Simulation summary

r2SCAN meta-GGA gives face-centered cubic Pd (remark: doubtful) a density of electronic states g(E) within roughly 0.4 eV on either side of the Fermi level of 1.580 states/eV per atom. PBE0@PBE predicts that the α-quartz SiO2 (0001) surface in #152 (film thickness 11.0 Å) has an electron affinity χ of 3.85 eV. When SiO2 (phase not stated) is measured, the electron affinity is 0.9 eV. WC gives the theta-Al2O3 (100) surface (film thickness 11.5 Å) a calculated minimum direct energy gap of 4.407 eV. Experimentally, bulk Al2O3 (α, R-3c) has a band gap of 8.8 eV (direct). PW91 predicts that the SeS (001) surface in #123 (film thickness 13.7 Å) has a density of electronic states g(E) within roughly 0.2 eV on either side of the Fermi level of 0.419 states/eV per atom. DFT (PBE) predicts that TaAs2 in C2/m has a formation energy from the elements of -0.47 eV per atom. DFT (PBE) predicts that a neutral N vacancy defect (VN) (site 6 of 6) in La3Sc2InN6 in #156 (calculated in a cell of 36 atoms) has an average displacement of first-nearest-neighbor atoms away from the defect site of 0.246 Å and a maximum atomic displacement in the host lattice of 0.262 Å. DFT (PBEsol) predicts that Ni4AuCuSn2 in #166 has a cell parameter a of 4.235 Å and a unit cell dimension c of 20.93 Å. HSE06@PBE predicts that an atomically thin sheet of ordered W0.5Mo0.5S2 in #8 (layer number N = 1) has an electron affinity χ of 3.61 eV. PBE+U predicts that N incorporated on the O sublattice (NO) (next to 2 Si) in TiSi2O6 in #21 (with 16.7% nitrogen) has a total magnetization of the cell of 1 μB and a largest single-site spin moment (m_max) of 0.519 μB. rVV10 predicts that InCr3O4Cl4 in #25 has a magnetic moment per atom of 0.75 μB per atom. DFT (PBEsol) gives an atomically thin sheet of Mo4SeS3Te4 an average nearest-neighbor distance ⟨d_NN⟩ of 2.515 Å, a separation of the outermost nuclei along the surface normal of 3.536 Å, a cell parameter a of 6.659 Å, a S–neighbour distance averaged over the 3 closest atoms of 2.409 Å and a Se–neighbour distance averaged over the 3 closest atoms of 2.540 Å. DFT (PBEsol) predicts that W2Co3Ir in #166 (remark: doubtful: the cell and its end members may not have kept one structure) has an alloy formation enthalpy from the Fd-3m parent compounds WCo2 and WIr2 of -71.52 meV atom⁻¹. HSE06 hybrid DFT predicts that a neutral Al vacancy defect (VAl) (site 4 of 4) in GaAl4P4As in #8 (calculated in a cell of 30 atoms) has a calculated widest band gap in the vicinity of the Fermi level of 1.133 eV, a calculated HOMO-LUMO gap of 0.151 eV, a total magnetization of the cell of 3 μB and a largest single-site spin moment (m_max) of 0.304 μB. PBE+D3(BJ) predicts that a neutral interstitial O atom (O_i) in 2H-WSe2 in #194 (calculated in a cell of 24 atoms) has a maximum atomic displacement in the host lattice of 0.098 Å. r2SCAN meta-GGA gives a neutral Br vacancy defect (VBr) in rock salt RbBr (calculated in a cell of 32 atoms) (remark: doubtful) a total magnetization of the cell of 1 μB. SevenNet-l3i5 (machine-learned potential) gives Mo incorporated on the Hf sublattice (MoHf) in ordered Hf0.5Zr0.5C in #166 (sublattice concentration 1/7) a substitutional energy of 2.03 eV. DFT (PBE) gives a neutral S-on-Te antisite (STe) in a sheet of WSTe (calculated in a cell of 36 atoms) (remark: doubtful) an ionization potential (IP) of 4.34 eV. PBE+D3(BJ) gives an atomically thin sheet of alpha-SnO in #129 (layer number N = 1) an ionization potential (IP) of 5.41 eV. In experiments on SnO (P4/nmm), the ionisation energy is 4.65 eV (film, p-type, measured in air, photoelectron spectroscopy in air). PW91 predicts that a neutral Si-on-Cr antisite (SiCr) in A15 Cr3Si (32-site supercell, μ_Si at the Si-rich limit) (remark: doubtful: it includes the strain energy of another functional's geometry) has a formation energy E_f of 0.61 eV. WC predicts that the TaNi2 (110) surface in #139 (film thickness 11.2 Å) has a calculated bandgap of 0.00 eV. r2SCAN meta-GGA gives the (010) surface of NbW in Cmmm (20.5 Å film) an electron work function of 4.67 eV. r2SCAN meta-GGA predicts that Ca10ZnCdO12 in #12 has an effective mass of electrons of 0.45 m_e. GFN1-xTB (tight binding) gives the neutral Ge self-interstitial (Ge_i) in ordered Ge0.125Si0.875 in #215 (calculated in a cell of 32 atoms) a calculated widest band gap in the vicinity of the Fermi level of 0.306 eV and a calculated HOMO-LUMO gap of 0.000 eV. PET-MAD-S 1.6 (machine-learned potential) gives a neutral Sn-on-Ge antisite (SnGe) (site 6 of 7) in ordered Sn0.125Ge0.875 in #160 (32-site supercell, μ_Sn at the Sn-rich limit) a formation energy E_f of 0.21 eV. DFT (PBE) gives CsRbSnBr2Cl4 in #119 (remark: doubtful) a hole effective mass m_h* harmonically averaged over directions of 1.587 m_e. DFT (PBEsol) gives a neutral Al vacancy defect (VAl) (site 1 of 3) in Ga2Al3AsSb4 in #8 (calculated in a cell of 30 atoms) an average displacement of first-nearest-neighbor atoms away from the defect site of -0.388 Å and a maximum atomic displacement in the host lattice of 0.415 Å. PET-OMAD-S (machine-learned potential) predicts that Ti2CuAl in Pmmm has a formation energy from the elements of -0.23 eV per atom. rVV10 predicts that an atomically thin sheet of beta-MgCl2 (layer number N = 1) has a formation energy from the elements of -2.04 eV per atom. LAK predicts that a neutral Al vacancy defect (VAl) in Na3AlP2 in #15 (24-atom supercell, referenced to the pure elements) (remark: doubtful: it includes the strain energy of another functional's geometry) has a formation energy E_f of 4.57 eV. DFT (PBEsol) predicts that a neutral B-on-As antisite (BAs) (site 1 of 4) in Ga5BAs6 in #25 (calculated in a cell of 24 atoms) has a maximum atomic displacement in the host lattice of 0.372 Å. DFT-LDA gives Sn substituting for Ge (next to 3 Ge and 1 Si) in Ge2Si in Pmn21 (1 in 16) a cell parameter a of 3.953 Å, a cell parameter along the b axis of 11.86 Å, a unit cell dimension c of 5.566 Å, an average distance from the dopant site to its 4 nearest neighbors of 2.547 Å and a relative change in volume per atom of 1.865 %. r2SCAN meta-GGA predicts that fluorite-type MgF2 has an average volume per atom of 9.8 A^3/atom. Measurements on MgF2 (P42/mnm) find a volume of 10.73 Å³/atom (diffraction).